Simulation summary

According to r²SCAN, orthorhombic CuSi2P3 (space group Imm2) (-2% (100) biaxial strain) has a volume of 17 Å³/atom.
At the HSE06+D3 level, ZrSe2 (space group R-3m) (-1.5% biaxial strain in the (0001) plane) shows a volume of 26 Å³/atom.
At the r²SCAN level, M'-LuTaO4 (space group P2/c) (-2.4% biaxial strain in the (100) plane) shows a volume of 11 Å³/atom. When unstrained LuTaO4 (P2/c) is measured, the volume is 11.92 Å³/atom (diffraction).
According to SOGGA, geikielite (MgTiO3) (space group R-3) has a volume of 10 Å³/atom. Measurements on MgTiO3 (R-3) find a volume of 10.25 Å³/atom (diffraction).
According to PBEsol, tetragonal HfIn2Al (space group I-4m2) has a volume of 20 Å³/atom.
According to PET-MAD-S 1.6 (machine-learned potential), hexagonal PtCu2Sn2 (space group P-6m2) has a volume of 18 Å³/atom.
According to r²SCAN, cubic MgZrIrIn (space group F-43m) (uniaxially strained by +1.5% along [110]) has a volume of 18 Å³/atom.
According to r²SCAN, Hg3ZnTe4 (space group I-42m) has a volume of 34 Å³/atom.